{"compound": "Mg2Zr2N3", "space_group": "R-3m", "method": "r2SCAN+rVV10", "density [g/cm³]": 4.92, "energy above competing phases [meV/atom]": 87, "cohesive energy [eV/atom]": 5.74, "states at Fermi level [per eV per atom]": 0.26}
{"compound": "AlFe₃Sn₂", "space_group": "P6/mmm", "method": "r²SCAN", "formation energy [eV per atom]": 0.02}
{"compound": "Li18ZnNi3Mn4(CO3)8F18", "space_group": "P-1", "method": "a learned potential, quasi-harmonic to first order, on a structure that the potential relaxed and DFT didn't", "mean linear thermal expansion at 300 K by a learned potential [10⁻⁶/K]": 16.9, "mean linear thermal expansion from 300 to 1000 K by a learned potential [10⁻⁶/K]": 19.5, "mean Grüneisen parameter at 300 K by a learned potential": 1.41, "thermal pressure coefficient at 300 K by a learned potential [MPa/K]": 4.58}
{"compound": "B₄TaTi₂ (110) surface", "space_group": "Imm2", "method": "r²SCAN", "work function [eV]": 4.25}
{"compound": "Sc7Se8", "space_group": "Fm-3m", "method": "r²SCAN", "least plasma energy over polarisations [eV]": 4.21, "ratio of the second-greatest to the greatest of the three principal plasma energies": 1, "share of sunlight that a flat surface absorbs [%]": 53, "transmittance of daylight through a film 10 nm thick [%]": 88, "plasmonic quality −ε1/ε2 at 633 nm": 0.00, "reflectance at 633 nm [%]": 11}
{"compound": "BaInP2N5", "space_group": "P212121", "method": "r2SCAN+rVV10", "bulk modulus [GPa]": 124}
{"compound": "α-BrNTi (001) surface", "method": "r2SCAN+rVV10", "ionization potential [eV]": 6.57}
{"compound": "Ge4SiO4TeSe5", "space_group": "P-4", "method": "r²SCAN", "shear modulus [GPa]": 10, "Young's modulus [GPa]": 24}
{"compound": "Pt₉Sc₂Ta", "space_group": "P4/mmm", "method": "the Boltzmann equation for a metal (r2SCAN, scaled by Ziman's formula, with PBEsol's spin-orbit correction)", "phonon-limited resistivity at 77 K by Ziman's formula in r2SCAN, with any correction for spin-orbit coupling [μΩ cm]": 3.79}
{"compound": "O₇P₂V₂", "space_group": "C2/c", "method": "r²SCAN", "volume [Å³ per atom]": 11.1}
{"compound": "AgBiS₂", "space_group": "C2/c", "experiment": "AgBiS2 (cation-disordered rock salt cubic, Fm-3m): longitudinal speed of sound = 3047 m/s, transverse speed of sound = 1476 m/s", "method": "r2SCAN, from the elastic constants", "longitudinal sound speed of a polycrystal [km/s]": 2.63, "shear sound speed of a polycrystal [km/s]": 1.40, "Debye temperature from the elastic constants [K]": 159}
{"compound": "Cr2AlB2", "space_group": "Cmmm", "system": "(111) surface", "method": "r²SCAN", "work function [eV]": 4.73}
{"compound": "CsBi(CO3)2", "space_group": "C2/c", "method": "rev-vdW-DF2", "volume [Å³ per atom]": 15.6}
{"compound": "L12 CuNi₃ (110) surface", "method": "r²SCAN", "work function [eV]": 4.54}
{"compound": "CaGaC3", "space_group": "P6/mmm", "system": "spin-orbit: if heavy", "method": "phonons alone in r2SCAN, at 300 K", "phonon-limited resistivity at 300 K [μΩ cm]": 12.01, "mean free path of electrons at 300 K in r2SCAN, with any correction for spin-orbit coupling [nm]": 20.3}
{"compound": "Th3P4-type As₄Th₃", "system": "temperature: 600, bands: hse06, carriers: holes, doping: 19", "method": "r2SCAN's bands fitted to HSE06's (with spin-orbit coupling)", "band gap of the bands used, in HSE06 with spin-orbit coupling [eV]": 0.43}
{"compound": "CuAu-ordered AlGaN₂", "experiment": "Al0.5Ga0.5N (alloy, P63mc): electronic permittivity = 4.4 (film, in the basal plane, infrared ellipsometry)", "method": "r²SCAN", "electronic permittivity by r2SCAN": 4.80}
{"compound": "LiTiZn₂ (110) surface", "space_group": "Fm3̄m", "method": "GGA-PBEsol", "surface energy [J/m²]": 1.54}
{"compound": "AsCuGaGeP₃Si (011̄) surface", "space_group": "P1", "method": "r²SCAN", "surface energy [J/m²]": 0.90}
{"compound": "H₂SSiTh₂", "space_group": "P3̄m1", "system": "temperature: 300", "method": "r²SCAN", "lattice thermal conductivity along c at 300 K by the Boltzmann equation in r2SCAN [W/(m K)]": 9.41}
{"compound": "As₂Ba₂Sb₂Si", "space_group": "Fdd2", "method": "r²SCAN", "density [g/cm³]": 5.06, "energy above competing phases [meV/atom]": 45, "cohesive energy [eV/atom]": 3.60}
{"compound": "normal spinel In₂MgS₄ (210) surface", "method": "r²SCAN", "surface energy [J/m²]": 0.58}
{"compound": "C₂CaHf₃MgO₃ (0001) surface", "space_group": "R3m", "method": "r²SCAN", "surface energy [J/m²]": 1.18}
{"compound": "BaCoN", "space_group": "Pnma", "method": "r²SCAN", "density [g/cm³]": 5.84, "energy above competing phases [meV/atom]": 30, "cohesive energy [eV/atom]": 4.37}